Simulation summary

Q: What does PBEsol give for CuAuHgSiSe4 in No. 82?
A: The average volume per atom is 23 Å3/atom.

Q: What does r2SCAN give for BaCaZnP2 in No. 36?
A: The average volume per atom is 25 Å3/atom.

Q: What does PET-MAD-S 1.6 (machine-learned potential) give for GeSi3 in No. 156 (pressure: 4 GPa)?
A: The average volume per atom is 20 Å3/atom.

Q: What does r2SCAN give for Au2CuSn in No. 160?
A: The average volume per atom is 19 Å3/atom.

Task: estimate the r2SCAN result for Li3Sb in Fm-3m (+3% biaxial strain in the (001) plane).
Answer: average volume per atom 18 Å3/atom
In experiments on unstrained Li3Sb (Fm-3m), the volume is 17.64 Å³/atom (diffraction).

Task: estimate the MS-PBEl result for rutile NbO2 in P42/mnm (at 2.5 GPa).
Answer: average volume per atom 12 Å3/atom
Measurements on NbO2 (I41/a) at ambient pressure find a volume of 11.68 Å³/atom (diffraction).

Task: estimate the MS1 result for Co2SbAsS2 in P21 (+2% uniaxial strain along [001]).
Answer: average volume per atom 16 Å3/atom

Q: What does r²SCAN+SOC give for PtCu3 in No. 12?
A: The average volume per atom is 13 Å3/atom.

Task: estimate the PBEsol result for Mo3HfCN3 in No. 99.
Answer: average volume per atom 10 Å3/atom

Task: estimate the r²SCAN+D3(BJ) result for Sc3PdGa5 in P-62m.
Answer: average volume per atom 17 Å3/atom

Task: estimate the PBEsol result for Ge4SnSSe4 in No. 160 (uniaxially strained by +2.25% along [1-100]).
Answer: average volume per atom 22 Å3/atom

Task: estimate the SevenNet-0 (machine-learned potential) result for La4N3 in No. 139.
Answer: average volume per atom 21 Å3/atom

Task: estimate the LAK result for tetragonal PdO in No. 131 (uniaxially strained by +1% along [001]).
Answer: average volume per atom 13 Å3/atom
Experimentally, unstrained PdO (P42/mmc) has a volume of 12.23 Å³/atom (diffraction).

Task: estimate the HSE06 result for LaCo2B2 in No. 139 ((001) biaxial strain, ε = -2%).
Answer: average volume per atom 13 Å3/atom

Q: What does PET-OMAD-S (machine-learned potential) give for ScInN2 in No. 166 (pressure: 15 GPa)?
A: The average volume per atom is 11 Å3/atom.

Q: What does r2SCAN give for Bi2Te2O7 in No. 12 (uniaxially strained by +2% along [100])?
A: The average volume per atom is 17 Å3/atom.

Task: estimate the r2SCAN result for PdPtH6 in R-3 (-1.6% biaxial strain in the (10-10) plane).
Answer: average volume per atom 8 Å3/atom

Q: What does SCAN+rVV10 give for ZnSiSe3 in No. 148?
A: The average volume per atom is 22 Å3/atom.

Q: What does r²SCAN+D3(BJ)-ATM give for SrGa4O7 in No. 15?
A: The average volume per atom is 14 Å3/atom.
When SrGa4O7 (C2/c) is measured, the volume is 14.11 Å³/atom (diffraction).

Task: estimate the r2SCAN result for TiNi2 in No. 63.
Answer: average volume per atom 12 Å3/atom

Q: What does PET-MAD-S 1.6 (machine-learned potential) give for BaThF6 in No. 225?
A: The average volume per atom is 28 Å3/atom.

Q: What does r2SCAN give for ScCu3In2O6 in No. 164?
A: The average volume per atom is 13 Å3/atom.

Q: What does r2SCAN give for In3AlP3As in Pmm2?
A: The average volume per atom is 25 Å3/atom.

Task: estimate the rSCAN result for Pd2AgZn in Fm-3m (at 16 GPa).
Answer: average volume per atom 14 Å3/atom

Task: estimate the r2SCAN result for Nb2Ni4Al3Ge3 in I4/mmm (at 20 GPa).
Answer: average volume per atom 12 Å3/atom

Q: What does HSE06 give for Cu2InGaSe4 in No. 82?
A: The average volume per atom is 23 Å3/atom.

Q: What does rMS-RPBEl give for BaCu2As2 in P4/nmm?
A: The average volume per atom is 20 Å3/atom.

Task: estimate the PET-OMat-S (machine-learned potential) result for Ga2Al5As5Bi2 in No. 160.
Answer: average volume per atom 26 Å3/atom

Q: What does MS-B86bl give for CsLiMnTe2 in No. 119 ((001) biaxial strain, ε = -1.6%) (remark: not the ground state)?
A: The average volume per atom is 34 Å3/atom.

Q: What does HISS give for Pt2CuAl in P4/mmm?
A: The average volume per atom is 14 Å3/atom.

Q: What does mBEEF give for A15 V3Ga in No. 223?
A: The average volume per atom is 13 Å3/atom.

Q: What does PET-MAD-S 1.6 (machine-learned potential) give for CsInW2O8 in No. 164?
A: The average volume per atom is 20 Å3/atom.